First-principles data

[HSE06] Co3N (space group P6322), +1.5% uniaxial strain along [0001] (remark: doubtful: the cell isn't fully relaxed): volume = 11 Å³ per atom
[rev-vdW-DF2] SnSH2 (space group Cm): volume = 23 Å³ per atom
[SG4] ordered ScAl₀.₂₅Ga₀.₇₅ (space group Cm), at 5 GPa: volume = 18 Å³ per atom
[r²SCAN-L] Ti₂Sn intermetallic (space group P6₃/mmc), +1.5% biaxial strain in the (0001) plane: volume = 19 Å³ per atom; vs lab value: unstrained Ti2Sn (P63/mmc): volume 17.81 Å³/atom (diffraction)
[PBEsol+U] BiCaO₆SbTi (space group R3): volume = 14 Å³ per atom
[MACE-MPA-0 (machine-learned potential)] LaAu₂Sn₂ intermetallic (space group I4/mmm): volume = 25 Å³ per atom
[AM05] cubic mercury telluride (space group F-43m), at 4 GPa: volume = 33 Å³ per atom; vs lab value: HgTe (F-43m) at ambient pressure: volume 33.70 Å³/atom (diffraction)
[optB88-vdW] Ca₄Sn₆AlZn intermetallic (space group P1): volume = 27 Å³ per atom
[MS-PBEl] PdNi₂Ga intermetallic (space group P4/mmm), -0.8% biaxial strain in the (110) plane: volume = 12 Å³ per atom
[PBEsol] TaAgPtPd (space group I-4m2): volume = 16 Å³ per atom
[SevenNet-l3i5 (machine-learned potential)] Cs₃FH₂ (space group Immm), -0.75% biaxial strain in the (001) plane: volume = 33 Å³ per atom
[r²SCAN+rVV10] Y2ZrNiCu2Al3 (space group Amm2): volume = 18 Å³ per atom
[vdW-DF-cx] sodium silicide (space group P3m1): volume = 26 Å³ per atom; vs lab value: NaSi (C2/c): volume 24.23 Å³/atom (293 K, diffraction)
[HSEsol] YScAg2 (space group P4/mmm): volume = 21 Å³ per atom
[r²SCAN+SOC] ordered Ba₀.₅Sr₁.₅CoPdN (space group Fmmm): volume = 21 Å³ per atom
[PET-OMAD-S (machine-learned potential)] CdZn3S4 (space group P-4m2): volume = 20 Å³ per atom
[PBEsol] CdSb-type zinc monoarsenide: volume = 19 Å³ per atom; vs lab value: volume 19.49 Å³/atom (300 K, diffraction)
[PET-OMat-S (machine-learned potential)] Ga₂S₂Se (space group Cc), -3% biaxial strain in the (001) plane: volume = 23 Å³ per atom
[PBEsol] Al2Se5 (space group I4/m), +1% uniaxial strain along [100]: volume = 24 Å³ per atom
[LDA] B2 CoFe (space group Pm-3m), -3% biaxial strain in the (111) plane: volume = 10 Å³ per atom; vs lab value: unstrained CoFe (Pm-3m): volume 11.66 Å³/atom (diffraction)
[HSE06] barium scandium tantalum oxide Ba₂ScTaO₆ (space group P4/mmm): volume = 14 Å³ per atom
[r²SCAN] Li3YSc2S3Te3 (space group P31m): volume = 25 Å³ per atom
[AM05] ordered SrSe₀.₈Te₀.₂ (space group Immm): volume = 31 Å³ per atom
[r²SCAN+D3(BJ)] CuCl3 (space group C2/m) (remark: not the ground state): volume = 22 Å³ per atom
[EAM (force field)] AuNi intermetallic (space group Pm-3m): volume = 14 Å³ per atom
[LDA] hafnium tantalum silicide HfTa₃Si₂ (space group Fmm2): volume = 16 Å³ per atom
[PET-OMAD-S+D3(BJ) (machine-learned potential)] C₂HfSi (space group P3m1), -1% uniaxial strain along [0001]: volume = 13 Å³ per atom
[LDA] Al₂As₄BGa (space group P3m1): volume = 20 Å³ per atom
[r²SCAN+rVV10] HfPtSSe₅Sn (space group P1): volume = 25 Å³ per atom
[r²SCAN] BeCd₄Se₃Te₂ (space group Imm2): volume = 29 Å³ per atom
[PBEsol] TeO2 (space group P212121): volume = 15 Å³ per atom; vs lab value: volume 15.23 Å³/atom (diffraction)
[CHGNet 0.3.0 (machine-learned potential)] Ca₂Pt₅AuAl₄ intermetallic (space group Cmmm), +1.5% uniaxial strain along [001]: volume = 18 Å³ per atom